r²SCAN+rVV10 predicts that LiLa2FeO6 (space group R-3) (remark: not the ground state) has a max. atomic spin moment ms of 2.449 μ_B.
HISS predicts that the (11-20) surface of InMnVF6 (space group P312) (5.5 Å film) has a max. atomic spin moment ms of 4.351 μ_B.
HISS gives a (100) slab of MnY₂AsO₈ (space group I4̄m2) (7.1 Å thick film) a max. atomic spin moment ms of 1.654 μ_B.
PBEsol+U predicts that a two-dimensional (2D) nanosheet of americium oxybromide (AmOBr) has a max. atomic spin moment ms of 5.319 μ_B.
DFT-r2SCAN predicts that SnCoK₂O₄ (space group I4̄) has a max. atomic spin moment ms of 2.608 μ_B.
DFT-HSE06 gives a (100) slab of Cu₂USi₂ (space group I4/mmm) (3.9 Å thick film) (remark: doubtful: the result may have an error that comes from the set-up or the analysis) a max. atomic spin moment ms of 2.572 μ_B.
DFT-r2SCAN predicts that a (112̄0) slab of potassium hexafluoroiridate(V) (KIrF₆) (space group R3̄m) (3.8 Å thick film) has a max. atomic spin moment ms of 1.065 μ_B.
DFT-r2SCAN predicts that BaSrRu2Ir2O12 (space group C2) (remark: doubtful) has a max. atomic spin moment ms of 1.599 μ_B and an excess enthalpy over a mechanical mixture of P312 SrRuIrO₆ and P312 BaRuIrO₆ of -7.894 meV atom⁻¹.
vdW-DF2 gives InMnCsCl₆ (space group P312) a max. atomic spin moment ms of 4.424 μ_B.
DFT-HSE06 gives a (001) slab of VZnO₃ (space group Pnma) (7.5 Å thick film) a max. atomic spin moment ms of 1.033 μ_B.
DFT-r2SCAN gives a (101̄1) slab of CrInO₃ (space group R3̄) (8.6 Å thick film) a max. atomic spin moment ms of 2.451 μ_B.
DFT-HSE06 gives a film, in (111) orientation, of VK₂Br₆ (about 12 Å thick, orientation given in the ordered crystal's axes, with silver in place of the outermost potassium) a max. atomic spin moment ms of 1.061 μ_B.
HSE06+D3 gives copper(III) fluoride (CuF₃) (space group C2/m) a max. atomic spin moment ms of 1.190 μ_B.
HSE12s predicts that a (100) slab of rubidium tetrachlorochromate(II) (Rb₂CrCl₄) (space group I4/mmm) (7.4 Å thick film) has a max. atomic spin moment ms of 3.651 μ_B.
r²SCAN+rVV10 predicts that ZnFePO5 (space group P-1) has a max. atomic spin moment ms of 3.935 μ_B.
r²SCAN+rVV10 gives a (110) slab of Ni₃Fr₂S₄ (space group Fmmm) (5.1 Å thick film) a max. atomic spin moment ms of 0.813 μ_B.
TASK predicts that substitutional tin on the vanadium site (Sn(V)) in palmierite-type strontium orthovanadate (12.5% Sn doping) (remark: doubtful: the cell's symmetry or starting geometry may have kept it from a lower structure) has a max. atomic spin moment ms of 0.306 μ_B.
HISS predicts that a (112̄0) slab of VMnKF₆ (space group P312) (5.5 Å thick film) has a max. atomic spin moment ms of 4.230 μ_B.
DFT-r2SCAN predicts that In₂CrSbO₈ (space group Cmmm) has a max. atomic spin moment ms of 1.077 μ_B.
sX-LDA gives substitutional tin on the arsenic site (SnAs) (site 2 of 2) in ordered InAs₀.₇₅Sb₀.₂₅ (space group P4̄m2) (1-in-12 replacement) a max. atomic spin moment ms of 0.330 μ_B.
DFT-r2SCAN predicts that NaH₃Co₂Mo₂O₁₀ (space group C2/m) has a max. atomic spin moment ms of 2.634 μ_B.
DFT-r2SCAN predicts that substitutional rhenium on the silicon site (ReSi) in silica (SiO₂) (space group P6₃22) (8.33% Re doping) (remark: doubtful: differences from other cells or methods may come from unequal k-meshes, smearings or other settings) has a max. atomic spin moment ms of 0.493 μ_B.
DFT-r2SCAN gives monoclinic ferric arsenate (remark: not the ground state) a max. atomic spin moment ms of 3.973 μ_B. Measurements on it find an ordered moment of 4.01 μB (for Fe, 4.2 K, time-of-flight neutron powder diffraction).
DFT-PBEsol predicts that Cr substituting for Te in α-TeO2 (space group P41212) (1 in 8) (remark: doubtful: two programs disagree under PBEsol) has a max. atomic spin moment ms of 1.506 μ_B.